Computed values

Task: estimate the r2SCAN result for SrCd$_{2}$Br$_{6}$ (P-62m, #189) (remark: without LO-TO splitting).
Answer: highest zone-center phonon frequency 160 cm-1

Q: What does r²SCAN+D3(BJ)-ATM give for K3Ta2AsO9 (P-3m1)?
A: The volume is 11.7 Å³/atom.

Task: estimate the PBEsol result for Ga$_{2}$MgSiP$_{4}$ (I-42m, #121).
Answer: long-wavelength refractive index (mean over directions) 3.161

Task: estimate the r2SCAN result for β-strontium bromide (Fm-3m, #225).
Answer: mean lattice thermal conductivity at 300 K 1.532 W/(m K) and mean lattice thermal conductivity at 300 K with a single isotope of each element 1.534 W/(m K)

Q: What does optB86b-vdW give for Pd2PtAu (P4/mmm)?
A: The density of states within about 0.2 eV of the Fermi level is 1.597 states/eV per atom and the mean Fermi velocity is 2.571 10⁵ m/s.

Q: What does PBEsol give for Er2BiTe (R-3m)?
A: The density of states within about 0.2 eV of the Fermi level is 3.803 states/eV per atom, the mean Fermi velocity is 0.315 10⁵ m/s, the spin polarisation near the Fermi level is -97.25 % and the largest spin moment on one atom is 2.475 μB.

Q: What does HISS+SOC give for AgSr (R-3m, #166)?
A: The calculated band gap is 0.00 eV.

Q: What does r2SCAN give for BeRbCl$_{3}$ (Cmc2$_{1}$, #36) (+1.6% uniaxial strain along [001])?
A: The static dielectric constant is 5.4.

Q: What does PET-MAD-S 1.6 (machine-learned potential) give for CuInSe$_{2}$ (R-3m, #166)?
A: The formation energy is -0.38 eV/atom.
Measurements on CuInSe2 (I-42d) find a formation enthalpy of -200 kJ/mol, or -0.52 eV/atom.

Q: What does rev-vdW-DF2 give for Al$_{2}$TaHf (Cmmm, #65) (on the lattice of TiTaAl2)?
A: The density of states within about 0.2 eV of the Fermi level is 0.535 states/eV per atom and the mean Fermi velocity is 5.185 10⁵ m/s.

Q: What does PBEsol give for TiBa$_{2}$GeO$_{6}$ (Fm-3m, #225)?
A: The shear modulus (Hill average) is 115.0 GPa, the Young's modulus (Hill average) is 283.7 GPa, the elastic constant C11 is 293.8 GPa, the elastic constant C12 is 119.1 GPa and the elastic constant C44 is 138.2 GPa.

Task: estimate the HSE06 result for CdSnAsSb (Cm).
Answer: calculated band gap 0.00 eV

Q: What does mBEEF give for Sn$_{2}$Cs$_{2}$Cl$_{5}$I (Amm2, #38)?
A: The volume is 38.2 Å³/atom.

Task: estimate the PBEsol result for bismuth oxyselenide (I4/mmm, #139) (+0.5% uniaxial strain along [001]) (remark: doubtful).
Answer: lattice thermal conductivity across the c axis at 300 K 3.333 W/(m K)
When unstrained Bi2O2Se (I4/mmm) is measured, the thermal conductivity is 1.74 W/(m K) (single crystal, in the basal plane, 300 K, frequency-domain thermoreflectance).

Q: What does r2SCAN give for InGa$_{2}$AsSb$_{2}$ (Imm2, #44) (+3% uniaxial strain along [001])?
A: The energy relative to the unstrained cell is 4.860 meV/atom and the uniaxial stress, positive in tension is 1.864 GPa.

Q: What does PBEsol give for Sn$_{4}$Si$_{3}$C (P3m1, #156) (+2.25% biaxial strain in the (0001) plane)?
A: The volume is 24.9 Å³/atom.